Crystal & Space group & System & Theory & Remark & Result & expt. \\
\hline
TaNbP2 & P3m1 & - & RPBE & - & average v$_{F}$ 2.357 10⁵ m/s & - \\
PtCoO2 & R-3m & - & DFT-PBE & - & average v$_{F}$ 5.953 10⁵ m/s & - \\
WAl & Cmmm, no. 65 & - & DFT-PBEsol & doubtful & average v$_{F}$ 6.964 10⁵ m/s & - \\
L12 FePt3 & Pm-3m & - & DFT-PBEsol & not the ground state & average v$_{F}$ 3.146 10⁵ m/s; spin polarisation near the Fermi level -38.38 %; largest local magnetic moment (spin contribution) 3.197 Bohr magnetons; unscreened plasma energy averaged over polarisation directions 5.860 eV; direction-averaged ρλ 7.492 10⁻¹⁶ Ω m² & ordered moment 3.3 μB (for Fe, neutron diffraction) \\
L12 PdCu$_{3}$ & Pm-3m, no. 221 & started as P4/mmm (form 2) & DFT (LDA) & doubtful & average v$_{F}$ 6.610 10⁵ m/s & - \\
ZrN & P63/mmc & -1.5% biaxial strain in the (11-20) plane & DFT (LDA) & doubtful & average v$_{F}$ 4.956 10⁵ m/s & - \\
HgIn & P-6m2, no. 187 & - & DFT (r2SCAN) & doubtful & average v$_{F}$ 12.50 10⁵ m/s & - \\
PtCoOSe & R3m, no. 160 & +1.6% biaxial strain in the (0001) plane & DFT-PBEsol & - & average v$_{F}$ 3.340 10⁵ m/s; ΔE vs. the undeformed cell 4.037 meV/atom; average in-plane stress (tensile positive) 3.418 GPa & - \\
HfTaN2 & P-6m2 & - & revPBE & doubtful & average v$_{F}$ 4.808 10⁵ m/s & - \\
ordered Hg$_{0.75}$Zn$_{0.25}$ & Fm-3m, no. 225 & - & DFT-PBEsol & doubtful & average v$_{F}$ 13.14 10⁵ m/s & - \\
AgSn$_{2}$ & Fm-3m, no. 225 & - & DFT (r2SCAN) & doubtful & average v$_{F}$ 11.04 10⁵ m/s & - \\
MoAg & R-3m & - & PW91 & doubtful & average v$_{F}$ 5.763 10⁵ m/s & - \\
WSe3 & Pm-3m & - & TPSS & doubtful & average v$_{F}$ 5.520 10⁵ m/s & - \\
LaVZn$_{2}$ & P4/mmm, no. 123 & - & DFT (r2SCAN) & not the ground state & average v$_{F}$ 3.235 10⁵ m/s; spin polarisation near the Fermi level 10.64 %; largest local magnetic moment (spin contribution) 2.305 Bohr magnetons & - \\
simple cubic tin & - & - & DFT (LDA) & - & average v$_{F}$ 13.45 10⁵ m/s & - \\
B1 cerium nitride & - & - & DFT (r2SCAN) & - & average v$_{F}$ 2.304 10⁵ m/s & - \\
indium antimonide & P4/nmm, no. 129 & on the lattice of InBi & PBE+D3(BJ) & - & average v$_{F}$ 5.879 10⁵ m/s; unscreened plasma energy averaged over polarisation directions 3.575 eV; unscreened plasma energy in the basal plane 3.852 eV; direction-averaged ρλ 29.62 10⁻¹⁶ Ω m²; in-plane ρ$_{0}$ × λ (⊥ c) 27.44 10⁻¹⁶ Ω m² & - \\
SrBiSi$_{2}$ & P4/mmm, no. 123 & at 0.5 GPa & DFT (r2SCAN) & doubtful & average v$_{F}$ 5.861 10⁵ m/s & - \\
cobalt(II) selenide & P6$_{3}$/mmc, no. 194 & -3.6% uniaxial strain along [0001], other dimensions held & DFT (LDA) & doubtful & average v$_{F}$ 3.511 10⁵ m/s & - \\
silver & - & - & DFT-PBE & - & average v$_{F}$ 14.18 10⁵ m/s; arithmetic mean of the Voigt and Reuss shear moduli 28.77 GPa; Young's modulus E in the Hill approximation 78.22 GPa; C$_{11}$ 113.1 GPa; C$_{12}$ 82.63 GPa; C$_{44}$ 43.97 GPa & shear modulus 28.6 GPa, Young's modulus 82.7 GPa (fcc), C11 119 GPa (single crystal), C12 90.7 GPa (single crystal), C44 43.7 GPa (single crystal, 293 K, isothermal) \\
β-PtTi & - & - & DFT-PBE & - & average v$_{F}$ 3.783 10⁵ m/s & - \\
vanadium diselenide & P-3m1, no. 164 & - & PBE+D3(BJ) & - & average v$_{F}$ 3.301 10⁵ m/s; spin polarisation near the Fermi level -1.05 %; largest local magnetic moment (spin contribution) 0.481 Bohr magnetons & - \\
titanium disulfide & P-3m1, no. 164 & +2.25% uniaxial strain along [11-20] & DFT (LDA) & - & average v$_{F}$ 3.372 10⁵ m/s; ΔE vs. the undeformed cell 4.083 meV/atom; axial stress under uniaxial loading (tensile positive) 3.343 GPa & - \\
AuBSe2 & P3m1 & -3% biaxial strain in the (0001) plane & WC & doubtful & average v$_{F}$ 9.998 10⁵ m/s & - \\
GaAlNBi & Pmm2 & - & DFT-PBEsol & doubtful & average v$_{F}$ 7.165 10⁵ m/s & - \\
Ag2CuSn & P3m1 & at 7.5 GPa & DFT-PBEsol & doubtful & average v$_{F}$ 9.423 10⁵ m/s & - \\
Au & Im-3m & - & DFT-PBE & - & average v$_{F}$ 13.75 10⁵ m/s; C$_{11}$ 131.8 GPa; C$_{12}$ 141.4 GPa; C$_{44}$ 55.21 GPa & - \\
WNi & P4/mmm & -3.6% biaxial strain in the (001) plane & DFT (r2SCAN) & - & average v$_{F}$ 4.120 10⁵ m/s & - \\
Mg$_{2}$PdZn & P4/mmm, no. 123 & - & DFT (r2SCAN) & doubtful & average v$_{F}$ 10.13 10⁵ m/s & - \\
HgScPd$_{2}$ & No. 225 & in the Pd$_{2}$AuHg lattice & DFT-PBEsol & doubtful & average v$_{F}$ 6.004 10⁵ m/s & - \\
trinickel silicide & Pm-3m, no. 221 & - & DFT-PBEsol & - & average v$_{F}$ 1.677 10⁵ m/s & - \\
HfNbN$_{2}$ & P4/mmm, no. 123 & - & LAK & doubtful & average v$_{F}$ 8.416 10⁵ m/s & - \\